Calculated properties

Ca2ZnNSb (P4/mmm)
functional: vdW-DF3-opt2
density of electronic states g(E) within roughly 0.2 eV on either side of the Fermi level: 0.109 states/eV per atom

Sc2NiZn (P4/mmm)
functional: DFT-HSE06
calculated band-gap energy: 0.00 eV

CaGeTe2 (Pm)
functional: optB86b-vdW
average volume per atom: 30.2 Å³ per atom

Na2TlPSe4 (I-42m), under 2 GPa
functional: DFT-HSE06
calculated lowest direct bandgap: 2.819 eV

CO2 (R-3c)
functional: HSE06+D3(BJ)
average volume per atom: 15.5 Å³ per atom
measured: CO2 (Pa-3): volume = 14.82 Å³/atom (150 K, diffraction)

MgAl2Ge2 (P-3m1)
functional: DFT-r2SCAN
average volume per atom: 19.6 Å³ per atom

RbSnAs (R3m)
functional: DFT-r2SCAN
min. optical phonon freq. at Γ (imag. as negative): 61.62 cm^-1
orientation-averaged phonon thermal conductivity at 300 K: 3.196 W/(m K)
κL (⊥ c, 300 K): 3.685 W/(m K)
c-axis component of the lattice thermal conductivity tensor at 300 K: 2.217 W/(m K)
orientation-averaged phonon thermal conductivity at 300 K for isotopically pure material: 3.260 W/(m K)

HfSn2PtS8 (C2/m), +3% biaxial strain in the (100) plane
functional: DFT-PBEsol
remark: without LO-TO splitting
ω_max(Γ): 329 cm^-1

Mg2ZnO3 (Immm)
functional: DFT-HSE06
formation energy per atom: -1.92 eV atom⁻¹

Zn3WN4 (I-42m)
functional: DFT-PBEsol
average volume per atom: 12.0 Å³ per atom

W6MoSn (Pm-3), lattice fixed to that of Nb6MoSn
functional: DFT-r2SCAN
electron-phonon resistivity at 300 K: 56.3 micro-ohm cm

ordered Sr1.5Ca0.5Pt3Cu (R3m)
functional: DFT-r2SCAN
D_calc: 11.60 g/cm3
average nearest-neighbour interatomic distance: 2.807 angstrom
a-axis length: 5.568 angstrom
unit-cell parameter c: 25.60 angstrom
avg. distance from Ca to its 16 NNs: 3.221 angstrom
avg. distance from Sr to its 16 NNs: 3.239 angstrom